Calculated properties

Crystal  Space group  Case  expt.  Method  Remark  Result
ordered Hf<sub>0.5</sub>Ti<sub>0.5</sub>S<sub>2</sub>  C2/c  -  -  r2SCAN meta-GGA  -  calculated energy gap 0.64 eV
ordered AlSb<sub>0.5</sub>As<sub>0.5</sub>  P4/mmm  uniaxial strain ∥ [110]: +2.4%, transverse dimensions constant  -  DFT (PBEsol)  -  lowest optical-branch frequency at the BZ center (negative for an imaginary mode) -86.39 1/cm
Cd<sub>5</sub>HgS<sub>4</sub>Te<sub>2</sub>  P1  -  -  HLE16  doubtful  directionally averaged hole effective mass (harmonic mean) 0.465 mₑ
hexagonal CrSi<sub>2</sub>  -  (0001) in-plane biaxial strain of -1%  -  HSE06 hybrid DFT  -  lowest optical-branch frequency at the BZ center (negative for an imaginary mode) 223.2 1/cm
Zn<sub>7</sub>P  Fm-3m  -  -  DFT (PBEsol)  without LO-TO splitting  top zone-centre optical mode 194 1/cm
La<sub>2</sub>SeF<sub>2</sub>Cl<sub>2</sub>  R-3m  uniaxial strain ∥ [1-100]: +1.2%  -  PET-MAD-S 1.6+D3(BJ) (machine-learned potential)  -  lowest optical-branch frequency at the BZ center (negative for an imaginary mode) 52.07 1/cm
Hf<sub>2</sub>Ti<sub>2</sub>CN<sub>3</sub>  P-3m1  -  -  DFT (PBEsol)  -  lowest optical-branch frequency at the BZ center (negative for an imaginary mode) 113.3 1/cm; basal-plane resistivity due to electron-phonon scattering at 300 K 36.23 μΩ cm; c-axis electron-phonon resistivity at 300 K 13.49 μΩ cm; e-ph coupling constant 0.438; average distance an electron travels between collisions at 300 K 6.349 nm
B<sub>2</sub>Si<sub>3</sub>GeP<sub>2</sub>  C2  -  -  RPA@r2SCAN  -  formation energy referenced to the I-42d phases of BSi<sub>2</sub>P and BGe<sub>2</sub>P 0.365 meV/atom
Zr<sub>4</sub>AgGa  I422  -  -  HSE12s  -  density of states within about 0.2 eV of the Fermi energy 0.864 states/eV per atom
Co<sub>3</sub>Pt<sub>6</sub>Ni<sub>2</sub>Pd  P-1  -  -  DFT (PBEsol)  -  mean atomic volume 13.4 Å³/atom
Ba<sub>2</sub>SrH<sub>3</sub>O<sub>3</sub>Br<sub>3</sub>  R3  uniaxial strain ∥ [11-20]: +2%  -  SevenNet-l3i5 (machine-learned potential)  -  E<sub>strain</sub> 0.900 meV/atom; applied uniaxial stress (σ > 0 for tension) 0.662 GPa
TaNb2Mo3  Cmmm  -  -  HSE06 hybrid DFT  -  calculated energy gap 0.00 eV
TaMo<sub>7</sub>  I4/mmm  -  -  EAM (force field)  -  elastic stiffness constant C<sub>44</sub> 110.3 GPa; Poisson's ratio ν<sub>H</sub> in the Hill approximation 0.304; speed of sound (longitudinal, polycrystalline) 6.090 km/s; isotropic aggregate V<sub>S</sub> 3.232 km/s; Debye temperature from elastic constants 428.1 K
MgIn2GeN4  I-4  -  -  AM05  -  electron effective mass m* 0.11 mₑ
ordered In<sub>0.6</sub>Al<sub>0.4</sub>P  I-4m2  (001) in-plane biaxial strain of -1%  In0.6Al0.4P (alloy, P63mc): band gap 2.23 eV (nanostructure, 300 K, photoluminescence)  HSE06 hybrid DFT  -  calculated direct gap E<sub>g</sub>,dir 2.093 eV
Mo<sub>2</sub>AlSb<sub>3</sub>  P-4m2  -  -  MACE-MPA-0 (machine-learned potential)  doubtful: the cell is unstable against strain in DFT  elastic stiffness constant C<sub>44</sub> 74.43 GPa; Poisson's ratio ν<sub>H</sub> in the Hill approximation 0.334
CoSn<sub>4</sub>  Ccce  constrained to the AuSn<sub>4</sub> lattice  -  HSE06 hybrid DFT  -  density of states within about 0.2 eV of the Fermi energy 0.465 states/eV per atom
ordered CaSe<sub>0.5</sub>Te<sub>0.5</sub>  P4/mmm  -  -  DFT (PBEsol)  -  calculated direct gap E<sub>g</sub>,dir 1.503 eV
Ba<sub>3</sub>SrHf<sub>2</sub>SeS<sub>7</sub>  P1  -  -  DFT (PBEsol)  -  static relative permittivity 10.2
La<sub>4</sub>AsTe<sub>3</sub>  Cmmm  -  -  DFT-LDA  -  density of states within about 0.2 eV of the Fermi energy 0.487 states/eV per atom
Mg<sub>3</sub>PI<sub>3</sub>  Pm  -  -  vdW-DF2  -  Debye temperature from elastic constants 176.2 K
Cd<sub>2</sub>Zn<sub>3</sub>S<sub>2</sub>Te<sub>3</sub>  R3m  under biaxial strain of +2.4% in the (0001) plane, other dimensions fixed  -  r2SCAN meta-GGA  -  lowest optical-branch frequency at the BZ center (negative for an imaginary mode) 26.56 1/cm
RaBaSe<sub>2</sub>  R-3m  -  -  SOGGA  -  elastic stiffness constant C<sub>13</sub> 30.21 GPa; elastic stiffness constant C<sub>33</sub> 58.28 GPa; elastic stiffness constant C<sub>44</sub> 31.07 GPa; Poisson's ratio ν<sub>H</sub> in the Hill approximation 0.270; speed of sound (longitudinal, polycrystalline) 3.378 km/s; isotropic aggregate V<sub>S</sub> 1.896 km/s
Ti4Co7Ni  P2/m  at 10 GPa  -  PBEsol+DMFT  -  largest lasting magnetic moment of any d shell in the paramagnetic regime 0.216 Bohr magnetons; largest unscreened (instantaneous) d-shell local moment 1.635 Bohr magnetons; quasiparticle mass enhancement 1/Z 1.369
La<sub>4</sub>PdPtSi<sub>6</sub>  C2  -  -  DFT (PBEsol)  -  heat of formation -0.96 eV per atom
ScZnInO4  Imma  -  -  GW (G0W0@PBE)  -  calculated energy gap 3.79 eV
BeHg<sub>2</sub>ZnTe<sub>4</sub>  R3m  (10-10) in-plane biaxial strain of -1.2%  -  DFT (PBEsol)  -  E<sub>strain</sub> 2.165 meV/atom; average in-plane stress (tensile positive) -0.982 GPa
Pd<sub>2</sub>Si  Fm-3m  -  Pd2Si (P-62m): plasma energy 2.8 eV (Drude fit to optical constants)  DFT (PBEsol)  -  density of states within about 0.2 eV of the Fermi energy 0.579 states/eV per atom; average v<sub>F</sub> 5.594 10⁵ m/s; free-carrier plasma energy averaged over all directions 6.755 eV; (ρλ)_avg over directions 8.081 10⁻¹⁶ Ω m²
TiSi<sub>3</sub>C<sub>4</sub>  P3m1  -  -  WC  -  calculated energy gap 0.97 eV
MgFeF<sub>6</sub>  R-3  (0001) in-plane biaxial strain of +1.6%  -  OFR2  -  density of states within about 0.2 eV of the Fermi energy 0.588 states/eV per atom; spin polarisation near the Fermi level 100 %; largest on-site spin moment 3.288 Bohr magnetons
Fe2Ni  Cmmm  -  -  WC  -  magnetization M 1.86 Bohr magnetons per atom
AuCa₂N  R3m, no. 160  -  -  DFT (PBEsol)  without LO-TO splitting  top zone-centre optical mode 404 1/cm